Eu6NpO12 (R-3) by r2SCAN shifted to the HSE06 gap => ordinary refractive index at 589 nm 2.23, refractive index nc at 589 nm 2.14
monoclinic GaH2P3O10 (P2_1/c, #14) by r²SCAN => energy separation between the two highest valence bands 0.00 eV
rhombohedral BSe (R3m, #160) by r2SCAN+rVV10 => energy separation between the two highest valence bands 0.58 eV
monoclinic CmTa2O7 (C2/m, #12) by r²SCAN => density of states at the Fermi level 0.19 per eV per atom
monoclinic Ti3CTe3 (P2_1/m, #11) by r2SCAN+rVV10 => real part ε1 of the complex permittivity for 633 nm light 5.1, Im(ε) at 633 nm 14
tetragonal CaIn5Al (P4/mmm, #123) by r²SCAN => EFG tensor eigenvalue Vzz for Ca 0.01 ×10²¹ V/m², EFG tensor eigenvalue Vzz for Al 0.06 ×10²¹ V/m², EFG asymmetry parameter η at the Al site 0.00, Al quadrupolar coupling constant CQ (absolute value) 0.202 MHz, highest-frequency Al NQR line 0.060 MHz
Hg4CdSe5 (P3m1) by r2SCAN+rVV10 => partial DOS of Hg 5d states at EF per eV and Hg atom 0.002, partial DOS of Cd 4d states at EF per eV and Cd atom 0.00, partial DOS of Se 4p states at EF per eV and Se atom 0.008
triclinic NaLiB2N2H10 (P-1, #2) by r2SCAN+rVV10 => elastic constant C24 3.3 GPa, elastic constant C25 -2.0 GPa, elastic constant C26 2.1 GPa, elastic constant C34 5.8 GPa, elastic constant C35 -2.9 GPa, elastic constant C36 2.2 GPa
monoclinic CsNaMnCl4 (P2_1/m, #11) by r2SCAN+U+rVV10 => avg. Bader vol. (Cs) 38.0 Å³, avg. Bader vol. (Na) 10.0 Å³, avg. Bader vol. (Mn) 13.4 Å³, avg. Bader vol. (Cl) 35.3 Å³
K2SrCaF6 (P21/c) by r²SCAN => minimum calcium–fluorine bond distance d_min 2.25 Å, minimum strontium–fluorine bond distance d_min 2.39 Å, minimum potassium–fluorine bond distance d_min 2.64 Å
MgScO(BO3) (Pmc21) by r2SCAN shifted to the HSE06 gap => static refractive index n(0) 1.77, ion-clamped dielectric constant 3.12, n(589 nm) 1.79, Δn (long-wavelength limit) 0.053, birefringence (λ = 589 nm) 0.057, Abbe number (νd) 53
orthorhombic Rb2TiO3 (Cmce, #64) by r²SCAN => bulk modulus B0 35 GPa
orthorhombic Mo2IrPt (Pmmm, #47) by r²SCAN => partial DOS of Mo 4d states at EF per eV and Mo atom 0.87, partial DOS of Ir 5d states at EF per eV and Ir atom 0.36, partial DOS of Pt 5d states at EF per eV and Pt atom 0.34
orthorhombic C8H16Br4S4Sn (Cmcm, #63), 119Sn Mössbauer spectroscopy by r2SCAN+rVV10 => δ(Sn) relative to CaSnO3 or SnO2 1.18 mm/s, quadrupolar splitting for Sn -0.45 mm/s, EFG tensor eigenvalue Vzz for Sn 4.97 ×10²¹ V/m², EFG asymmetry parameter η at the Sn site 0.79
orthorhombic Ba5In4Te4S7 (Imm2, #44) by r2SCAN+rVV10 => electron DOS mass mde 0.27 m_e, effective density of states in the conduction band at 300 K 3.5e+18 per cm³, E_CB2 − E_CB1 0.15 eV, effective hole mass 0.97 m_e, hole DOS effective mass 1.5 m_e, effective valence band density of states (300 K) 4.7e+19 per cm³
orthorhombic Ti3IrC (Imma, #74) by r²SCAN => absorption cross section per unit volume of a small sphere in water from 400 to 700 nm 11 μm²/μm³, absorption cross section per unit volume of a small sphere in water from 700 to 1350 nm 4.9 μm²/μm³
cubic Rb2AsF6 (Fm-3m, #225) by r²SCAN => F 2p orbital occupancy per atom 5.5, occupied F 2p band center relative to the valence band maximum -5.43 eV
MgPd5Sb (P4/mmm) by r²SCAN => absorption cross section per unit volume of a small sphere in water from 400 to 700 nm 17 μm²/μm³, absorption cross section per unit volume of a small sphere in water from 700 to 1350 nm 3.9 μm²/μm³
monoclinic ThCN (C2/m, #12) by r2SCAN shifted to the HSE06 gap => computed E_onset − Eg 0.70 eV, direct absorption edge (α = 10 μm⁻¹) 3.93 eV, direct optical absorption coefficient α at λ = 589 nm 0.00 per μm, limiting efficiency of a 0.5-micrometre-thick solar cell based on the direct absorption spectrum 3.0 %
tetragonal MnFeNi14 (P4/mmm, #123) by r²SCAN => magnetic moment 1.04 μB/atom
hexagonal Ca3Pd2In3 (P-62m, #189) by r²SCAN => density of states at the Fermi level 0.48 per eV per atom
monoclinic La5Se5S (C2/m, #12) by r2SCAN+rVV10 => partial DOS of La 5d states at EF per eV and La atom 0.62, partial DOS of La 4f states at EF per eV and La atom 0.11, partial DOS of Se 4p states at EF per eV and Se atom 0.047, partial DOS of S 3p states at EF per eV and S atom 0.034
NiRu3P8 (P2/m) by r²SCAN => interband ε2 at 0.5 eV 12, interband ε2 at 0.75 eV 10, interband ε2 at 1 eV 5.9, interband ε2 at 1.25 eV 6.6, interband ε2 at 1.5 eV 5.8, interband ε2 at 2 eV 10
rhombohedral Bi3InSe6 (R3m, #160) by HSE06 => computed Eg^dir 0.98 eV, computed band-gap energy (incl. SOC) 0.31 eV, computed Eg^dir (with SOC) 0.31 eV [experiment: Bi1.5In0.5Se3 (alloy, R-3m): band gap 0.6 eV (film, optical)]